DFT results

crystal	symmetry	system	method	remark	result	experiment
Zn4BeSe3Te2	Imm2, No. 44	-	MACE-MPA-0 (machine-learned potential)	-	ΔH_f -0.59 eV per atom	-
wolframite-type WMgO4	P2/c, No. 13	[100]–[010] shear strain: +3.38%	r2SCAN+D3(BJ)	-	E(ε) − E(0) 1.877 meV atom⁻¹; shear stress component 1.668 GPa	-
L12 InNi3	-	-1.2% [001] uniaxial strain	HSE	-	magnetic moment per atom 0.35 μB/atom	-
Cr2HfSiC4	P3m1, No. 156	-	r²SCAN	doubtful; without LO-TO splitting	top zone-centre optical mode 724 1/cm	-
CdZnTe2	Pmm2	-1% biaxial strain in the (001) plane	bond-order (force field)	without LO-TO splitting	top zone-centre optical mode 238 1/cm	-
intermetallic NiPd5	P-62m, No. 189	-	r²SCAN	-	calculated E_gap 0.00 eV	-
ScAl2N3	I-4m2	-	GGA-PBEsol	without LO-TO splitting	top zone-centre optical mode 744 1/cm	-
intermetallic CdIrZn2	I-4m2, No. 119	-	GGA-PBEsol	-	single-crystal elastic constant C13 114.9 GPa; single-crystal elastic constant C33 222.8 GPa; single-crystal elastic constant C44 56.98 GPa; unscreened plasma energy averaged over polarisation directions 5.143 eV; in-plane Drude plasma frequency 5.204 eV; unscreened plasma frequency along c 5.017 eV	-
ordered In0.5Al0.5P0.75Sb0.25	Cm, No. 8	-	PET-OMat-S (machine-learned potential)	-	cell volume per atom 25.5 Å³/atom	-
ordered AlAs0.6Sb0.4	R3m, No. 160	-	PBE0	-	calculated E_gap 2.01 eV	-
intermetallic Zr3Co4Zn	R-3m, No. 166	-	GGA-PBEsol	-	magnetic moment per atom 0.25 μB/atom	-
AgIrZn2	I-4m2	-	r2SCAN-L	-	average DOS within approximately ±0.2 eV of the Fermi level 0.447 states/eV per atom; average electron speed at the Fermi level 6.002 10⁵ m/s	-
Zn3BeSe3Te	R3m, No. 160	-	r²SCAN	-	cell volume per atom 22.8 Å³/atom	-
alpha-PbO2-type SnO2	-	[010]–[100] shear strain: +3.6%	DSH	-	calculated E_gap 4.30 eV	SnO2 (Pbcn): band gap 3.74 eV (film, optical transmission)
TiPt2Ag	I4/mmm	-	GGA-PBEsol	-	single-crystal elastic constant C13 181.3 GPa; single-crystal elastic constant C33 317.9 GPa; single-crystal elastic constant C44 118.8 GPa; unscreened plasma energy averaged over polarisation directions 4.565 eV; in-plane Drude plasma frequency 4.023 eV; unscreened plasma frequency along c 5.491 eV	-
lutetium gallium aluminum oxide LuGa2AlO6	R-3, No. 148	-	MACE-MPA-0 (machine-learned potential)	without LO-TO splitting	top zone-centre optical mode 650 1/cm	-
CaRh2GaSi	I4mm	at 5 GPa	HISS+SOC	-	average DOS within approximately ±0.2 eV of the Fermi level 0.280 states/eV per atom	-
HfSe3	P21/m	-0.75% uniaxial strain along [010]	r2SCAN+rVV10	-	calculated E_gap 0.45 eV	unstrained HfSe3 (ZrSe3 type, P21/m): optical gap 1.02 eV (diffuse reflectance spectroscopy)
MgGeS2	P63mc, No. 186	in the unit cell of MgSnS2	rVV10	-	calculated minimum direct energy gap 1.812 eV	-
intermetallic Zr2TiAu	P4/mmm, No. 123	+1.6% biaxial strain in (100), no Poisson relaxation	EAM (force field)	without LO-TO splitting	top zone-centre optical mode 218 1/cm	-
gallium vanadium oxide Ga3VO7	R3m, No. 160	-	r²SCAN	-	lattice parameter a 8.073 Å; lattice parameter c 6.941 Å; ρ 4.731 g/cm3; average nearest-neighbor distance 1.795 Å; smallest first-neighbour distance of gallium 1.856 Å; longest Ga bond length in the first coordination shell 2.031 Å	-
TiWMoIr	F-43m	-	TPSS	-	average DOS within approximately ±0.2 eV of the Fermi level 0.759 states/eV per atom; average electron speed at the Fermi level 3.557 10⁵ m/s	-
HfTeH2	R3m, No. 160	-	r2SCAN+SOC	-	directionally averaged hole effective mass (harmonic mean) 0.248 m0	-
Nb5Mo	Cmmm	-	OFR2	-	cell volume per atom 17.2 Å³/atom	-
titanium zirconium molybdenum nitride TiZr2MoN4	P3m1, No. 156	in the unit cell of TiNb2MoN4	BLYP	-	calculated E_gap 0.00 eV	-
Cu3Nb2O8	P-1	-	SevenNet-l3i5 (machine-learned potential)	not the ground state; without LO-TO splitting	top zone-centre optical mode 748 1/cm	highest zone-centre phonon 886 cm⁻¹ (powder, 295 K, Raman)
cesium potassium actinium telluride Cs2KAc3Te6	C2/m, No. 12	-	WC	doubtful: it includes the strain energy of another functional's geometry	mixing enthalpy with respect to R-3m CsAcTe2 and R-3m KAcTe2 8.225 meV atom⁻¹	-
nickel indium antimonide Ni6InSb	P-6m2, No. 187	-	HSE	-	cell volume per atom 12.5 Å³/atom	-
zinc silicide ZnSi	R-3m, No. 166	-	r2SCAN+D3(BJ)-ATM	-	average DOS within approximately ±0.2 eV of the Fermi level 0.348 states/eV per atom	-
ordered Mg0.5Zn0.5O	Cmmm, No. 65	+1.5% (001) biaxial strain	PET-OMAD-S (machine-learned potential)	-	average lattice thermal conductivity at 300 K 26.00 W/mK; Tr(κ_L)/3 at 300 K with zero isotopic mass variance 27.46 W/mK	-
AlBP2	R3m, No. 160	+1% [0001] uniaxial strain	r²SCAN	-	mean transverse strain ε_trans -0.181 %	-
InCd2KTeSe3	Cm, No. 8	-	r2SCAN+D3(BJ)-ATM	-	average electron effective mass 0.15 m0	-